chalcopyrite AgGaSe2 in I-42d; r2SCAN+rVV10; C11 78.4 GPa; C12 53.7 GPa; C13 52.9 GPa; C33 68.3 GPa; C44 15.0 GPa; C66 26.6 GPa [lab value: C11 80.1 GPa (inelastic neutron scattering), C12 51.6 GPa (inelastic neutron scattering), C13 52.6 GPa (inelastic neutron scattering), C33 70.7 GPa (inelastic neutron scattering), C44 21.2 GPa (inelastic neutron scattering), C66 24.7 GPa (inelastic neutron scattering)]
ZnMo₄V₅ in P4/mmm; DFT (r2SCAN); C11 349 GPa; C12 154 GPa; C13 127 GPa; C33 282 GPa; C44 46.9 GPa; C66 59.5 GPa
SnGa₂FeO₆ in P1; r2SCAN+U; C11 342 GPa; C12 173 GPa; C13 122 GPa; C22 323 GPa; C23 113 GPa; C33 279 GPa
C₂₄H₁₆HgMn₂N₄S₆Sb₂ in P1̄; r2SCAN+rVV10; C45 4.2 GPa; C46 0.0 GPa; C56 -1.1 GPa
Pd₈Ba₂As in Amm2; DFT (r2SCAN); C11 160 GPa; C12 65.0 GPa; C13 90.9 GPa; C22 135 GPa; C23 83.0 GPa; C33 147 GPa
Sc4RhCu3 in Pmmm; DFT (r2SCAN); C44 32.5 GPa; C55 50.8 GPa; C66 51.1 GPa
Ba₈Al₁₀O₄₁B₁₂ in P1̄; DFT (r2SCAN); C45 0.2 GPa; C46 5.1 GPa; C56 8.3 GPa
AlFeF₆ in R3̄; r2SCAN+U; C11 88.6 GPa; C12 -31.9 GPa; C13 30.8 GPa; C33 140 GPa; C44 71.4 GPa; C14 -31.3 GPa
VTa₄B₆ in Cmmm; DFT (r2SCAN); C11 609 GPa; C12 132 GPa; C13 172 GPa; C22 604 GPa; C23 171 GPa; C33 513 GPa
K2Na3InO4 in Pnnm; DFT (r2SCAN); C11 77.1 GPa; C12 21.1 GPa; C13 41.7 GPa; C22 79.2 GPa; C23 37.4 GPa; C33 93.2 GPa
MgSrBaAsP in Cmc2₁; r2SCAN+rVV10; C11 94.4 GPa; C12 30.5 GPa; C13 26.1 GPa; C22 76.9 GPa; C23 29.6 GPa; C33 58.7 GPa
CaLa2S4 in I-42d; DFT (r2SCAN); C11 133 GPa; C12 31.2 GPa; C13 38.5 GPa; C33 122 GPa; C44 30.3 GPa; C66 28.3 GPa
Sc2VMoO6 in R3; r2SCAN+U; C11 318 GPa; C12 171 GPa; C13 144 GPa; C33 266 GPa; C44 71.3 GPa; C14 0.5 GPa
Ni6BP2 in P-62m; DFT (r2SCAN); C11 381 GPa; C12 183 GPa; C13 187 GPa; C33 265 GPa; C44 120 GPa
Hf₄ON in P2₁/c; DFT (r2SCAN); C11 373 GPa; C12 86.4 GPa; C13 120 GPa; C22 337 GPa; C23 128 GPa; C33 308 GPa
Pd₂CoLa₈ in C2/m; DFT (r2SCAN); C11 46.4 GPa; C12 15.9 GPa; C13 19.9 GPa; C22 63.6 GPa; C23 21.9 GPa; C33 42.4 GPa
Bi₂Rh₄La₃Sb₂ in P3̄m1; DFT (r2SCAN); C11 128 GPa; C12 120 GPa; C13 65.3 GPa; C33 102 GPa; C44 30.3 GPa; C14 -3.8 GPa
BiLa₃O₄Br₄ in Pmm2; r2SCAN+rVV10; C11 133 GPa; C12 53.0 GPa; C13 39.0 GPa; C22 131 GPa; C23 38.3 GPa; C33 40.8 GPa
Ti₇MnSr₅Ba₃O₂₄ in Cm; r2SCAN+U; C44 114 GPa; C55 120 GPa; C66 69.5 GPa; C15 -7.6 GPa; C25 -1.7 GPa; C35 -11.8 GPa
ScZrCu4Al2 in P4/mmm; DFT (r2SCAN); C11 222 GPa; C12 62.4 GPa; C13 105 GPa; C33 180 GPa; C44 80.3 GPa; C66 38.9 GPa
MnHfAs₂ in P3̄m1; DFT (r2SCAN); C11 161 GPa; C12 51.8 GPa; C13 56.2 GPa; C33 149 GPa; C44 74.4 GPa; C14 -7.0 GPa
MgAgF₄ in P2₁/c; DFT (r2SCAN); C44 24.2 GPa; C55 31.0 GPa; C66 67.2 GPa; C15 15.6 GPa; C25 -1.8 GPa; C35 21.4 GPa
Mg₂₃Y₆Se in Fm3̄m; DFT (r2SCAN); C11 62.4 GPa; C12 36.9 GPa; C44 37.3 GPa
ordered Zn₇Ga₀.₅Al₀.₅ in P4/mmm; DFT (r2SCAN) (remark: elastically unstable); C11 91.9 GPa; C12 108 GPa; C13 58.6 GPa; C33 142 GPa; C44 -3.6 GPa; C66 44.3 GPa
Zn₂Au₃Mg₃ in Immm; DFT (r2SCAN); C11 99.6 GPa; C12 85.1 GPa; C13 83.5 GPa; C22 140 GPa; C23 42.0 GPa; C33 122 GPa
ScSe₂S in Cmcm; r2SCAN+rVV10; C11 166 GPa; C12 10.7 GPa; C13 99.4 GPa; C22 76.3 GPa; C23 10.6 GPa; C33 166 GPa
Al₂Se₅ in C2/m; r2SCAN+rVV10; C11 28.1 GPa; C12 8.2 GPa; C13 8.8 GPa; C22 99.3 GPa; C23 13.4 GPa; C33 43.6 GPa
ZnMn3O10 in P-1; r2SCAN+U+rVV10; C44 5.3 GPa; C55 4.3 GPa; C66 82.6 GPa; C14 -1.4 GPa; C15 -1.0 GPa; C16 0.8 GPa
Zn₂Pd₃Mg₃ in Immm; DFT (r2SCAN); C11 124 GPa; C12 96.1 GPa; C13 87.1 GPa; C22 141 GPa; C23 66.8 GPa; C33 153 GPa
Ca2TaN3 in Cmc21; DFT (r2SCAN); C11 264 GPa; C12 87.6 GPa; C13 29.4 GPa; C22 167 GPa; C23 68.2 GPa; C33 306 GPa
C₂₀H₂₂N₄O₆ in P1̄; r2SCAN+rVV10; C44 6.7 GPa; C55 6.9 GPa; C66 6.8 GPa; C14 0.7 GPa; C15 -1.1 GPa; C16 -2.1 GPa
Al₂La₃Ge₂ in Immm; DFT (r2SCAN); C44 39.2 GPa; C55 42.1 GPa; C66 64.3 GPa